* Pd3Au2Bi in P-3m1: r²SCAN cell volume per atom 17.5 Å³/atom
* monoclinic YSb3Se6 in P2_1/m: r2SCAN+rVV10 cell volume per atom 28.6 Å³/atom
* Hf3ZrC2 in R-3m: r²SCAN cell volume per atom 16.7 Å³/atom
* trirutile Ta2VO6: HSE06 cell volume per atom 11.6 Å³/atom; vs lab value: volume = 11.05 Å³/atom (diffraction)
* cubic Pd3Cu5 in Im-3m: r²SCAN cell volume per atom 12.8 Å³/atom
* trigonal SrZn2P2 in P-3m1: LAK cell volume per atom 21.2 Å³/atom
* orthorhombic TiVO4 in C222_1: r2SCAN+U cell volume per atom 11.2 Å³/atom
* AgMnF6 in P-1: HSE06 cell volume per atom 13.6 Å³/atom
* rock-salt NaBr in Fm-3m: r²SCAN cell volume per atom 26.3 Å³/atom; vs lab value: volume = 26.65 Å³/atom (305 K, diffraction)
* InZr2Te4 in P2/m: r²SCAN cell volume per atom 34.1 Å³/atom
* monoclinic BaMn2Ru4O11 in C2/c: r²SCAN cell volume per atom 11.3 Å³/atom
* Ta4Mn3Os in Pmmm: r²SCAN cell volume per atom 14.6 Å³/atom
* orthorhombic TaPt3 in Pmmn: r²SCAN cell volume per atom 15.6 Å³/atom; vs lab value: volume = 15.39 Å³/atom (diffraction)
* antiperovskite Co3PdN: r²SCAN cell volume per atom 10.9 Å³/atom
* rhombohedral KYTe2 in R-3m: r2SCAN+rVV10 cell volume per atom 35.0 Å³/atom
* monoclinic CuGaSeS in Cc: r²SCAN cell volume per atom 20.1 Å³/atom
* hexagonal LiSrP in P6_3/mmc: r²SCAN cell volume per atom 22.2 Å³/atom
* tetragonal Li2SrSnSe4 in I-42m: r²SCAN cell volume per atom 25.7 Å³/atom
* trigonal CdMnS2 in P3m1: r²SCAN cell volume per atom 23.5 Å³/atom
* Pr2RhB10 in Pbam: r²SCAN cell volume per atom 10.7 Å³/atom
* orthorhombic Pb4BiFeTi4O15 in Cmm2: r2SCAN+U cell volume per atom 13.4 Å³/atom
* ZrCrSi in Pnma: r²SCAN cell volume per atom 16.4 Å³/atom
* antiperovskite Mn3PtN in Pm-3m: r²SCAN cell volume per atom 12.7 Å³/atom; vs lab value: volume = 12.53 Å³/atom (diffraction)
* Ba9Cu2Zn4O14 in C2/m: HSE06 cell volume per atom 17.8 Å³/atom
* NiGeO2 in Pnma: HSE06 cell volume per atom 14.7 Å³/atom
* monoclinic AuAsS in P2_1/c: vdW-DF3-opt2 cell volume per atom 22.8 Å³/atom
* Fe21O23 in P1: r2SCAN+U cell volume per atom 10.4 Å³/atom
* orthorhombic Gd3NbO7 in Cmcm: r²SCAN cell volume per atom 13.7 Å³/atom
* triclinic AsTeSe2 in P1: optB86b-vdW cell volume per atom 29.6 Å³/atom
* monoclinic IrVO5 in C2/c: r2SCAN+U cell volume per atom 13.1 Å³/atom
* tetragonal Au2GaAlS4 in I-4: HSE06 cell volume per atom 21.1 Å³/atom
* monoclinic V5Te8 in C2/m: r²SCAN cell volume per atom 25.4 Å³/atom